Calculated properties

Within GGA-PBEsol, Mo1 Si6 W2 in C222, No. 21 (-1% biaxial strain parallel to (001)) is found to have an a-axis lattice constant of 4.534 Å, a b-axis lattice constant of 7.861 Å, a unit-cell edge length c of 6.641 Å, a mass density of 8.870 g cm⁻³, a ⟨d$_{NN}$⟩ of 2.564 Å and a minimum first-shell coordination distance d$_{min}$ of W of 2.578 Å. LiZnP in F-43m was studied in GLLB-SC, where its calculated energy band gap equals 2.25 eV. As measured, LiZnP (F-43m) has a band gap of 2.12 eV (95 K). Within SevenNet-l3i5 (machine-learned potential), Co5 Pd3 in Pm, No. 6 (+0.5% biaxial strain parallel to (100)) is found to have an atomic volume of 12.9 Å3/atom. Within GW (G₀W₀@PBE), NaNO2 in Imm2 is found to have a calculated energy band gap of 6.54 eV. Measurements on it find an optical gap of 3.14 eV (293.15 K, optical absorption edge).